[PBE] RuNi3Si4 in Pm, monoclinic, +1% (001) biaxial strain: longest distance from Si to its first shell of neighbours = 2.660 Å, strain normal to the (001) plane = -0.823 %
[GW (G0W0@PBE)] BiTeCl in P6_3mc, hexagonal, +0.75% axial strain in the [0001] direction: calculated band gap = 1.87 eV [experiment: BiTeCl (P63mc): band gap 0.77 eV (an absorption edge that doping may raise slightly, at 5 K, by infrared transmission, on thin flakes)]
[LDA] Nb2Mo2Se5Te3 in Pm, monoclinic, -1.6% axial strain in the [001] direction: density of states within about 0.4 eV of the Fermi level = 0.423 states/eV per atom
[rigid-ion Morse (force field)] BaSrTi2O6 in P4mm, tetragonal (remark: doubtful): volume = 12.4 Å³ per atom
[HSE06] MgZn7O8 in P3m1, trigonal: calculated band gap = 2.54 eV
[GW (G0W0@PBE)] cubic BP: calculated band gap = 1.92 eV [experiment: band gap 2.0 eV (300 K)]
[WC] RbAgO in I4/mmm, tetragonal, -1% (100) biaxial strain (remark: doubtful): hole mass (harmonic mean over directions) = 3.810 m_e
[PET-OMAD-S (machine-learned potential)] Lu2Zn17 in R-3m, +0.8% biaxial strain in the (0001) plane: volume = 15.1 Å³ per atom [experiment: unstrained Lu2Zn17 (R-3m): volume 15.85 Å³/atom (diffraction)]